DFT results

We ran MS-B86bl on CdSe in R3m and found that its average volume per atom is 29.5 Å^3/atom. Experiment gives CdSe (P63mc) a volume of 28.05 Å³/atom (diffraction).
We ran optB88-vdW on Ag2AlBS4 in I-4 and found that its average volume per atom is 19.3 Å^3/atom.
We ran MEAM (force field) on MnFeCoNi in I-4m2 and found that its average volume per atom is 11.5 Å^3/atom.
We ran HSE12s on AuGaO2 in P63/mmc and found that its average volume per atom is 11.9 Å^3/atom.
We ran PBEsol on AlSe2Y3 in C2/m and found that its average volume per atom is 24.1 Å^3/atom.
When CuAlCl4 in I-4 is calculated with PBEsol, the average volume per atom is 24.5 Å^3/atom. Measurements on CuAlCl4 (Pna21) find a volume of 25.06 Å³/atom (293 K, diffraction).
We ran r2SCAN on AlNbO4 in F-43m and found that its average volume per atom is 23.6 Å^3/atom.
When Ba2SrZn in Cmm2 is calculated with r2SCAN+SOC, the average volume per atom is 46.5 Å^3/atom.
We ran PET-MAD-S 1.6+D3(BJ) (machine-learned potential) on Hg3Te4Zn in Pm (-2.4% uniaxial deformation along [100]) and found that its average volume per atom is 32.7 Å^3/atom.
We ran PBEsol on As2BiCsZn4 in P4/mmm (pressurized to 1 GPa) and found that its average volume per atom is 23.7 Å^3/atom.
When Al4CuPtY2 in Amm2 is calculated with r2SCAN+SOC, the average volume per atom is 18.5 Å^3/atom.
We ran r2SCAN on Au2BaCaZn2 in C2/m and found that its average volume per atom is 24.6 Å^3/atom.